Computed values

| Compound | Symmetry | System | Method | Remark | Result | expt. |
|---|---|---|---|---|---|---|
| fluorite-type AuGa₂ | - | [001] axis strained uniaxially by +1.2% | r2SCAN meta-GGA | - | wavenumber of the lowest-lying optical phonon at the Brillouin zone centre (negative if imaginary) 133.4 cm^-1 | - |
| cubic Ti₃NbH₈ | Pm-3m | - | GGA-PBE | doubtful: it includes the strain energy of another functional's geometry | energy of mixing ΔE_mix (reference states: TiH₂ and NbH₂, both in space group Fm-3m) 0.849 meV/atom | - |
| AlB2-type NbB₂ | - | - | PET-OMAD-S (machine-learned potential) | - | polycrystalline shear modulus in the Voigt-Reuss-Hill approximation 184.2 GPa; polycrystalline Young's modulus (Hill) 444.5 GPa; single-crystal elastic constant C11 523.3 GPa; single-crystal elastic constant C12 99.28 GPa; single-crystal elastic constant C13 175.4 GPa; single-crystal elastic constant C33 344.7 GPa | Young's modulus = 637 GPa (298 K) |
| rhombohedral VWCP | R3m | - | PET-MAD-S 1.6 (machine-learned potential) | - | wavenumber of the lowest-lying optical phonon at the Brillouin zone centre (negative if imaginary) 211.5 cm^-1 | - |
| cubic Ag₃VSe₄ | I-43m | - | GGA-PBEsol | - | wavenumber of the lowest-lying optical phonon at the Brillouin zone centre (negative if imaginary) -25.30 cm^-1 | - |
| HfSiC2 | R3m | - | rev-vdW-DF2 | - | mean atomic volume 13.2 Å3/atom | - |
| SiC | P-6m2 | - | r2SCAN meta-GGA | - | computed minimum direct band gap 3.195 eV | SiC (3C, F-43m): smallest direct gap = 6.0 eV (298 K) |
| orthorhombic Mo₂CoNi | Pmmm | - | GGA-PBEsol | - | wavenumber of the lowest-lying optical phonon at the Brillouin zone centre (negative if imaginary) 125.6 cm^-1; electron-phonon coupling parameter 0.314; 300 K electron mean free path 8.599 nm | - |
| tetragonal SrCa | P4/mmm | - | GGA-PBE | doubtful: the average over energy may be far from the value at the Fermi level itself, and can even change the other way | N(E) within ~0.4 eV of E_F 1.250 states/eV per atom | - |
| B1 TiC | - | [111] axis strained uniaxially by -0.5% | MEAM (force field) | - | mean atomic volume 10.8 Å3/atom | unstrained TiC (Fm-3m): volume = 10.13 Å³/atom (diffraction) |
| ZrTi2TaN4 | P4mm | - | revPBE | - | mean atomic volume 10.8 Å3/atom | - |
| tetragonal TaNbAg₂ | P4/mmm | - | rev-vdW-DF2 | - | mean Fermi velocity ⟨v_F⟩ 4.836 10⁵ m/s | - |
| w-BN | P6₃mc | (10-10) in-plane biaxial strain of +1% | HSE06@PBE | - | computed E_g 6.54 eV | unstrained BN (hexagonal, P63/mmc): band gap = 6.4 eV (approximate) |
| AlB2-type YB₂ | - | P = 3 GPa | r2SCAN meta-GGA | - | phonon-limited basal-plane resistivity at 300 K 13.45 uOhm cm; phonon-limited resistivity along the c axis at 300 K 15.13 uOhm cm; electron-phonon coupling parameter 0.407; 300 K electron mean free path 10.12 nm | YB2 (AlB2 type, P6/mmm) at ambient pressure: resistivity = 39 μΩ cm (single crystal, in the basal plane); YB2 (P6/mmm) at ambient pressure: resistivity = 39 μΩ cm (298 K) |
| rock salt LiCl | - | (110) in-plane biaxial strain of -1.5% | r2SCAN meta-GGA | - | mean atomic volume 16.1 Å3/atom | unstrained LiCl (Fm-3m): volume = 17.00 Å³/atom (diffraction) |
| tetragonal Cd₂HgSe₃ | I-4m2 | - | GGA-PBEsol | - | mean atomic volume 28.5 Å3/atom | - |